DFT results

When the (110) surface of Mg3Zn2O5 [I4/mmm] (6.4 Å film) is calculated with PBE, the electron affinity (EA) is 3.0 eV.
When a neutral Si vacancy (next to 3 C) in Si3C [R-3m] (32-atom cell) is calculated with r²SCAN, the density of states within about 0.4 eV of the Fermi energy is 0.180 states/eV per atom.
When a (010)-oriented surface of Al2Se3 [Cc] (10.0 Å film) is calculated with r²SCAN, the surface energy σ is 0.5 J/m2.
When a (100)-oriented surface of tetragonal ZrOS [P4/nmm] (14.4 Å film) is calculated with PBE, the electron affinity (EA) is 4.6 eV.
When a two-dimensional (2D) nanosheet of ScSbSeTe2 [R3m] (1 layer) is calculated with PBE+D3(BJ), the cleavage energy is 0.6 J/m2.
When a neutral Ti vacancy in TiO2 [C222_1] (36-atom cell) is calculated with HSEsol (remark: doubtful), the theoretical widest band gap in the vicinity of the Fermi level is 1.833 eV. In the lab, undoped TiO2 (anatase, I41/amd) shows a band gap of 3.2 eV.
We ran WC on the (001) surface of TaB [Cmcm] (9.4 Å film) (remark: doubtful: it includes the strain energy of another functional's geometry) and found that its surface energy σ is 3.7 J/m2.
We ran SCAN on B replacing C in Si5C [Imm2] (20% B) and found that its density of states within about 0.4 eV of the Fermi energy is 0.073 states/eV per atom.
We ran PET-OMat-S (machine-learned potential) on a neutral H interstitial in CoTe2 [Pnnm] (24-atom cell, Te-rich) and found that its energy of formation is 0.9 eV.
When a neutral I vacancy in Au2S3I [R-3m] (24-atom cell) is calculated with PBEsol, the mean radial displacement of the defect's first coordination shell (positive outward) is -0.006 angstrom and the maximum host-atom displacement Δr_max is 0.037 angstrom.
When a (110)-oriented surface of diamond (C) (3.8 Å film, hydrogen-capped) is calculated with HSE06@PBE, the electron affinity (EA) is 0.9 eV.
When a (101)-oriented surface of Cs2SnBr2I4 [I4/mmm] (13.6 Å film) is calculated with HSE06@PBE, the theoretical direct gap E_g,dir is 1.404 eV. Experimentally, Cs2SnBr2I4 (alloy, Fm-3m) has an optical gap of 1.4 eV (film, UV-vis-NIR absorption edge).
When GeSb2SeTe3 [R3m] is calculated with LDA, the Hill-averaged shear modulus G_H is 27.69 GPa, the VRH-averaged elastic modulus E is 68.46 GPa, the elastic stiffness coefficient c11 is 94.56 GPa, the elastic stiffness coefficient c12 is 23.93 GPa and the elastic stiffness coefficient c13 is 28.60 GPa.
We ran r²SCAN on NbGe2 [P6222] and found that its heat of formation is -0.3 eV per atom. Experimentally, it has a formation enthalpy of -20.8 kcal/mol (298 K).
When a (11-20)-oriented slab of TlPb (about 10 Å thick ({110} on the underlying cubic axes), with Sn for the outermost Pb) is calculated with PBEsol, the electron work function is 3.9 eV.
When a sheet of InGaSe2 [P3m1] (3 layers) is calculated with vdW-DF-C09 (remark: doubtful), the E_vac − E_VBM is 5.4 eV.
When a two-dimensional (2D) nanosheet of PbSnS3 is calculated with rev-vdW-DF2, the unit cell dimension a is 3.800 angstrom, the lattice constant b is 6.570 angstrom, the mean nearest-neighbour (NN) spacing is 2.643 angstrom, the vertical distance between the top and bottom atoms is 7.196 angstrom and the mean interatomic distance between sulfur and its 3 nearest neighbouring atoms is 2.644 angstrom.
We ran r²SCAN on CsCl-type ScAg and found that its unit cell dimension a is 3.419 angstrom. In the lab, ScAg (Pm-3m) shows a = 3.412 Å (experimental lattice constant quoted from earlier work).
We ran r²SCAN on a two-dimensional (2D) nanosheet of InTe [P6_3/mmc] (1 layer) and found that its electron affinity (EA) is 3.7 eV.
We ran LDA on a neutral Si vacancy (next to 4 Ge) in ordered Ge0.5SiSn0.5C [P3m1] (36-atom cell) and found that its density of states within about 0.4 eV of the Fermi energy is 0.110 states/eV per atom.
We ran MACE-MPA-0 (machine-learned potential) on ordered Al0.5In0.5GaO3 [R3] and found that its elastic-constant Debye temperature T_D is 564.8 K.
When Hf substituting for Ta (next to 2 As and 4 P) in Ta2AsP [Imm2] (5.56% Hf) is calculated with PBE, the unit cell dimension a is 3.386 angstrom, the lattice constant b is 3.424 angstrom, the lattice constant c is 11.62 angstrom, the average of the 6 shortest interatomic distances from the doping site is 2.622 angstrom and the change in average atomic volume is 0.671 %.
When SrMg2Bi2 [P-3m1] is calculated with r²SCAN, the unit cell dimension a is 4.811 angstrom and the lattice constant c is 7.989 angstrom.
We ran PBE on a (010)-oriented surface of HfTa3 [Cmmm] (9.5 Å film) and found that its electron work function is 4.4 eV.